formula  space group  system  theory  remark  result  experiment
ordered GaAs₀.₈Sb₀.₂  Imm2  -  DFT (r2SCAN)  -  reciprocal of the direction-averaged inverse hole effective mass 0.102 m_e  -
Cu₂HgSiSe₄  I4̄2m  -  DFT (PBEsol)  -  average volume per atom 22 Å³ per atom  -
SrCaS₂O₈  R3̄  -  DFT (PBEsol)  -  E_form -2.3 eV atom⁻¹  -
Ti₄CSb₂N  P3̄m1  -  DFT (r2SCAN)  -  phonon resistivity ρph perpendicular to c at T = 300 K 19.55 uOhm cm; phonon-limited electrical resistivity ρc at 300 K 39.33 uOhm cm; λ 0.415; electronic MFP λe (T = 300 K) 5.869 nm  -
rutile-type ZrO₂  -  +2% biaxial strain parallel to (001)  rigid-ion Morse (force field)  -  energy difference ΔE with respect to the unstrained lattice 13.78 meV per atom; ⟨σ∥⟩ (tension positive) 8.451 GPa  -
Ca₂FeO₂F₂  I4/mmm  -  r²SCAN+rVV10  -  DOS within ~0.2 eV of EF 0.175 states/eV per atom; spin polarization around the Fermi energy -68.55 %; highest spin moment of any atom 3.183 μB  -
body-centered tetragonal In  -  under uniaxial strain of -2% in the [001] direction  DFT (LDA)  -  DOS within ~0.2 eV of EF 0.447 states/eV per atom; mean Fermi velocity ⟨vF⟩ 14.65 10⁵ m/s; Drude plasma energy ħω_p averaged over directions 10.43 eV; in-plane Drude plasma frequency 10.37 eV; unscreened plasma frequency along c 10.54 eV; direction-averaged ρλ 7.169 10⁻¹⁶ Ω m²  unstrained In (I4/mmm): plasma energy = 10.9 eV (unrestricted Drude plus two-Lorentz fit)
Ga₄PAs₂Sb  P4̄m2  -  DFT (PBEsol)  -  CBM effective mass 0.03 m_e  -
Hg₃S₂Se  Cmc2₁  -  Stillinger-Weber (force field)  -  average volume per atom 26 Å³ per atom  -
TaPd5  Cmmm  +1.6% biaxial strain in the (010) plane  PBEsol+DMFT  -  long-time d-shell moment in the paramagnet (maximum over sites) 0.019 μB; maximum instantaneous local moment of a d shell 0.740 μB; quasiparticle mass renormalisation 1.024  -
Zn₃V₂O₈  Cmce  -  PET-OMAD-S (machine-learned potential)  -  average volume per atom 11 Å³ per atom  -
RbTlIn2Cl4  P2/m  +2.4% biaxial strain in the (010) plane  DD-RSH-CAM  -  calculated energy band gap 3.7 eV  -
Sr2AuAg  P4/mmm  -  hybrid DFT (HSE06)  -  bulk modulus 30 GPa  -
SrAg₂Au  R3m  -  DFT (r2SCAN)  -  ρ_calc 8.441 g/cm³; average nearest-neighbor distance ⟨dNN⟩ 2.876 Å; a-axis length 4.698 Å; lattice parameter c 15.45 Å; ⟨d⟩ from the Au site to its 10 NNs 3.054 Å  -
Zr2IrCo3  R-3m  -  PET-OMat-S (machine-learned potential)  without LO-TO splitting  top zone-centre optical mode 291 1/cm  -
KRb₂TeF  P4/mmm  -  DFT (r2SCAN)  -  reciprocal of the direction-averaged inverse hole effective mass 0.690 m_e; shear modulus (VRH average) 13.50 GPa; VRH Young's modulus 33.46 GPa; C11 45.48 GPa; C12 7.48 GPa  -